Experiment gives LaPd2Sb2 (P4/nmm) a band gap of 0 eV (a metal, no gap). LaPd2Sb2 (#129) was studied in r2SCAN+rVV10, where its theoretical band gap equals 0.0 eV.
An ultrathin sheet of InSe (#160) (1L) was studied in PBE+D4, where its cleavage energy equals 0.3 J/m².
A film, in (11-20) orientation, of LiSn2As2 (ca. 8 Å thick) was studied in GGA-PBEsol, where its unit-cell edge length a equals 6.900 Å, its cell parameter along the b axis equals 8.615 Å, its ⟨dNN⟩ equals 2.664 Å and its thickness between the outermost atoms equals 6.086 Å.
An ultrathin sheet of NbSSe (#164) (1L) was studied in PBE+D3(BJ), where its cleavage energy equals 0.5 J/m².
The Mn_Cu defect in RbCuO (#139) (sublattice concentration 1/12) was studied in GGA-PBEsol, where its unit-cell edge length a equals 9.454 Å, its c-axis length equals 5.806 Å, its ⟨d⟩ from the doped site to its 2 NNs equals 1.850 Å and its change in cell volume per atom equals 0.980 %.
A (100) slab of Li2CaSiO4 (#121) (5.0 Å thick film) was studied in DFT-LDA, where its ionization potential (IP) equals 6.7 eV.
When VO2 (P21/c) is measured, the work function is 4.81 eV. The (100) surface of rutile VO2 (P42/mnm) (13.6 Å film) was studied in revPBE, where its electron work function equals 5.6 eV.
Within GGA-PBE, MgZn5O6 (P-3m1) is found to have a bulk modulus K of 163 GPa.
The neutral v_N defect in Nb3CN2 (#187) (24-atom host supercell, chemical potentials taken from the elemental phases) was studied in GGA-PBEsol, where its formation energy E_f equals 4.1 eV.
Within rev-vdW-DF2, an ultrathin sheet of 3R-NbS2 (#160) (N = 3 layers) is found to have a density of states within about 0.2 eV of the Fermi energy of 0.884 states/eV per atom.
Within GGA-PBEsol, the (001) surface of FeB-type MnB (Pnma) (6.1 Å film) is found to have a ⟨dNN⟩ of 1.916 Å, a film thickness (nucleus to nucleus) of 4.910 Å and a smallest interatomic separation of 1.706 Å.
CuAu-ordered InGaP2 (#115) was studied in GFN1-xTB (tight binding), where its Hill-averaged shear modulus GH equals 32.53 GPa, its Hill-averaged Young's modulus equals 84.91 GPa, its mixing enthalpy with respect to F-43m InP and F-43m GaP equals -126 meV per atom, its Poisson's ratio (Voigt–Reuss–Hill average) equals 0.305, its polycrystalline longitudinal sound velocity equals 5.223 km s⁻¹ and its speed of sound (shear waves, polycrystal) equals 2.767 km s⁻¹.
Within PW91, a (001) slab of MoCo2B4 (#71) (18.6 Å thick film) (remark: doubtful: it includes the strain energy of another functional's geometry) is found to have a specific surface energy of 2.3 J/m².
Sn2PtS4Se2 (#12) was studied in optB88-vdW (remark: doubtful: it includes the strain energy of another functional's geometry), where its formation energy equals -0.4 eV/atom.
Within GGA-PBE, a (0001) slab of hexagonal close-packed Ru (4.3 Å thick film) is found to have a specific surface energy of 2.5 J/m².
Within GGA-PBE, Bi3V3N8 (#6) is found to have a unit-cell edge length a of 7.850 Å, a cell parameter along the b axis of 3.385 Å and a c-axis length of 9.391 Å.
Within GGA-PBEsol, PtNiGeSi (#99) is found to have a cell volume per atom of 14 Å^3/atom.
Within SevenNet-l3i5 (machine-learned potential), HgZnSeTe (P3m1) is found to have a C44 of 12.25 GPa, a Poisson's ratio (Voigt–Reuss–Hill average) of 0.340, a polycrystalline longitudinal sound velocity of 3.003 km s⁻¹, a speed of sound (shear waves, polycrystal) of 1.477 km s⁻¹ and a Debye temperature ΘD from the average sound velocity of 158.8 K.
Within GGA-PBEsol, the Ga_Al defect in CaAl2Si2 (#164) (16.7% Ga substitution) is found to have a unit-cell edge length a of 4.125 Å, a c-axis length of 6.987 Å, a ⟨d⟩ from the doped site to its 4 NNs of 2.518 Å and a change in cell volume per atom of -0.199 %.
The neutral v_Mo defect (site 4 of 4) in Mo4SSe7 (#156) (36-atom host supercell, chemical potentials taken from the elemental phases) was studied in LAK (remark: doubtful: it includes the strain energy of another functional's geometry), where its formation energy E_f equals 5.5 eV.
The (001) surface of GdN (Fm-3m) (9.8 Å film) was studied in GGA-PBEsol, where its electron work function equals 2.7 eV.
Within PW91, a (100) slab of Cu2NiSn (#59) (8.6 Å thick film) is found to have a theoretical band gap of 0.0 eV.
Ba2MnSnO6 (P-3m1) was studied in AM05+U, where its cell volume per atom equals 15 Å^3/atom.
Within DFT-LDA, a (11-20) slab of CoRu (#166) (7.7 Å thick film) (remark: doubtful: it includes the strain energy of another functional's geometry) is found to have a specific surface energy of 3.4 J/m².